Compound	Symmetry	Theory	Remark	Result	measured
ordered Hf0.5Ti0.5Si2	Amm2, no. 38	DFT-r2SCAN	-	minimum Si–Si interatomic distance 2.38 angstrom; minimum Ti–Si interatomic distance 2.61 angstrom; minimum Hf–Si interatomic distance 2.67 angstrom	-
KH3Cl4	R-3c, no. 167	DFT-r2SCAN	-	in-plane (ab) electron effective mass 0.43 m₀; conduction-band effective mass along c 0.58 m₀	-
CaAgZnSn2	I-4m2, no. 119	DFT-r2SCAN	-	g(EF) 0.20 per eV per atom	-
BaGa3Cr9O19	P6_3mc, no. 186	r²SCAN+U	-	elastic shear modulus 95.5 GPa; Young's modulus 245 GPa; Poisson ratio 0.28; calculated density 5.54 g cm⁻³; bulk modulus of elasticity 181 GPa; universal anisotropy 0.19	-
C10H9Br4N3Pt	P2_1/m, no. 11	r²SCAN+rVV10	-	ΔEf -0.12 eV/atom	-
Gd6AmO12	R-3, no. 148	DFT-r2SCAN	-	minimum Am–O interatomic distance 2.08 angstrom; minimum Gd–O interatomic distance 2.25 angstrom	-
SnSb2Te4	R-3m, no. 166	r²SCAN+rVV10	-	band-gap shift per unit pressure -151 meV/GPa; calculated ∂Eg/∂(ln V) 4.84 eV; calculated hydrostatic deformation potential of the lowest direct gap (dE/d ln V) 4.55 eV; bulk modulus of elasticity 32.0 GPa	bulk modulus = 31.6 GPa (300 K, high-pressure powder XRD)
Am2PoO2	I4/mmm	DFT-HSE06	-	calculated smallest valence-to-conduction band separation at the same k-point 0.66 eV	-
K2DyTmS4	P2/m	r²SCAN+rVV10 shifted to the HSE06 gap	4f levels left out	photon energy hν at the 1 per micron onset of direct absorption 3.95 eV; calculated energy difference ΔE (absorption onset minus band gap) 0.72 eV; photon energy hν at the 10 per micron onset of direct absorption 4.04 eV; optical absorption coefficient for vertical transitions at a wavelength of 589 nm 0.00 per μm; ideal solar cell efficiency for a 0.5 μm thick absorber with direct absorption only 0.1 %	-
Ti3Ru	Immm, no. 71	DFT-r2SCAN	-	λ at the reflectance dip 400 nm; reflectivity at the dip 51 %	-
RbPbSb	P6_3mc, no. 186	r²SCAN shifted to the HSE06 gap with spin–orbit coupling	-	calculated energy difference ΔE (absorption onset minus band gap) 0.05 eV; photon energy hν at the 10 per micron onset of direct absorption 1.25 eV; optical absorption coefficient for vertical transitions at a wavelength of 589 nm 28 per μm; ideal solar cell efficiency for a 0.5 μm thick absorber with direct absorption only 5.5 %	-
TlTiVO6	P4_2nm, no. 102	DFT-r2SCAN	-	valence-band hole effective mass within the ab plane 1.8 m₀; hole effective mass along the c axis 2.5 m₀	-
AuSn5As4	I4/mmm, no. 139	DFT-r2SCAN	-	ε1 at 633 nm -18; imaginary dielectric function ε2(633 nm) 34	-
CdIn4I6	P4/mnc, no. 128	r²SCAN+rVV10	-	calculated min. direct gap (incl. SOC) 1.60 eV	-
HfTaC2	R-3m	DFT-r2SCAN	-	R at λ = 450 nm 30 %; R at λ = 550 nm 24 %; R at λ = 633 nm 32 %; R at λ = 650 nm 36 %	-
SrLa2IrO6	P2_1/c, no. 14	DFT-r2SCAN	-	number of electrons in occupied 5d states per La atom 1.2; normalized first moment of the occupied La 5d projected density of states about the VBM -3.98 eV; number of electrons in occupied 4f states per La atom 0.2; normalized first moment of the occupied La 4f projected density of states about the VBM -2.96 eV; number of electrons in occupied 5d states per Ir atom 6.7; normalized first moment of the occupied Ir 5d projected density of states about the VBM -3.36 eV	-
Ta2B	I4/mcm	DFT-r2SCAN	-	elastic shear modulus 193 GPa; Young's modulus 465 GPa; Poisson ratio 0.20; calculated density 15.2 g cm⁻³; bulk modulus of elasticity 261 GPa; universal anisotropy 0.06	density = 15.21 g/cm³ (tetragonal, theoretical density from lattice)
C27H20Br2O3	P1, no. 1	r²SCAN+rVV10	-	elastic constant C45 -0.3 GPa; elastic constant C46 0.8 GPa; elastic constant C56 0.7 GPa	-
HfNb2Co9	R-3m, no. 166	DFT-r2SCAN	-	bandgap calculated with spin–orbit coupling (SOC) 0.00 eV	-
Ti4CN3	P2/c	DFT-r2SCAN	-	incompressibility 286 GPa	-
Cs2U3OsO12	R-3m, no. 166	DFT-r2SCAN	-	EFG Vzz (Cs) 0.73 ×10²¹ V/m²; (Vxx − Vyy)/Vzz at the Cs site 0.07; absolute value of the nuclear quadrupole coupling constant of cesium 0.061 MHz; highest-frequency Cs NQR line 0.013 MHz	-
La3ZnAl2	P4/mmm, no. 123	DFT-r2SCAN	-	ħω_p (intraband, unscreened) 3.26 eV; minimum unscreened plasma energy over polarizations 3.16 eV; energy of the lowest plasmon mode 11.92 eV; plasmonic quality factor −ε1/ε2 at 633 nm 0.07; total solar absorptance of an opaque surface 39 %; visible transmittance T_vis at a film thickness of 10 nm 17 %	-
C30H14CuF8O4	P-1, no. 2	r²SCAN+rVV10	-	mh* along [1−10] 8.1 m₀	-
Nb4CuSi	P4/mcc, no. 124	DFT-r2SCAN	-	λ at the reflectance dip 700 nm; reflectivity at the dip 57 %	-